Simulation summary

Calculations on a 2D form of CuF3 (C2/m) (number of layers: 2) with r2SCAN+D3(BJ) yield an electron affinity (EA) of 8.45 eV.

With PBEsol, we obtain for a (100) thin film of Y2IrSi2 (about 13 Å thick, orientation given in the ordered crystal's axes, with scandium in place of the outermost yttrium) a work function φ of 3.83 eV.

Calculations on substitutional iridium on the cobalt site (Ir_Co) in TaCoAl5 (P4/mmm) (substitution level 1/4) with TM (remark: doubtful: it includes the strain energy of another functional's geometry) yield a ΔE_sub of -0.52 eV.

Calculations on the (100) surface of Cs2MoOF5 (I4mm) (9.7 Å film) with r2SCAN+D3(BJ) yield a magnetization M of 0.11 Bohr magnetons per atom.

With HSE06, we obtain for the (100) facet of Ta4Co5 (I4/mmm) (12.0-Å-thick slab) a calculated electronic band gap of 0.00 eV.

With rev-vdW-DF2, we obtain for 3R-WSe2 (R3m) a calculated electronic band gap of 0.97 eV. When WSe2 (2H, P63/mmc) is measured, the band gap is 1.2 eV.

With MS-PBEl, we obtain for LaYAgCu (F-43m) (remark: doubtful: it includes the strain energy of another functional's geometry) a formation energy per atom of -0.24 eV atom⁻¹.

With r2SCAN, we obtain for substitutional palladium on the ruthenium site (Pd_Ru) in Ru2Al3 (I4/mmm) (substitution level 1/18) a ΔE_sub of -0.33 eV.

With HSE06, we obtain for the (110) facet of Mn4FePtNi4 (P4/m) (14.1-Å-thick slab) a DOS within ~0.2 eV of E_F of 0.241 states/eV per atom, a near-E_F spin polarization of -4.48 % and a largest atomic spin magnetic moment of 4.268 μ_B.

With optB86b-vdW, we obtain for neutral arsenic on the tin site (As_Sn) in CdSnAs2 (P-4m2) (32-atom cell, chemical potentials of the pure elements) (remark: doubtful: it includes the strain energy of another functional's geometry) a defect formation enthalpy ΔH_f of 1.03 eV.

With r2SCAN, we obtain for the (11-20) facet of Mn3Co3Si2 (R3m) (9.8-Å-thick slab) a mean nearest-neighbour distance of 2.376 Å, a distance between the top and bottom atomic planes of the slab of 8.838 Å and a separation of the closest pair of atoms of 2.306 Å.

Calculations on a neutral zinc monovacancy (V_Zn) in Tl2ZnSiTe4 (I-42m) (32-atom cell, chemical potentials of the pure elements) with r2SCAN yield a defect formation enthalpy ΔH_f of 2.53 eV.

Calculations on SrCa2In2Ge (Cmcm) with HSE06 yield a DOS within ~0.4 eV of E_F of 0.344 states/eV per atom.

With EAM (force field), we obtain for Co3Pt4Ni2 (C2/m) (remark: without LO-TO splitting) a highest-frequency Γ mode without LO–TO splitting of 249 1/cm.

With PBEsol, we obtain for the (010) facet of CoPTe (P2_1/c) (5.8-Å-thick slab) (remark: doubtful: the gap is so narrow that the bands may be crossed or inverted) a calculated direct gap E_g,dir of 0.232 eV.

With BEEF-vdW, we obtain for the (10-10) facet of MgCuAs (P6_3mc) (7.1-Å-thick slab) (remark: doubtful: it includes the strain energy of another functional's geometry) a surface energy σ of 0.93 J/m^2.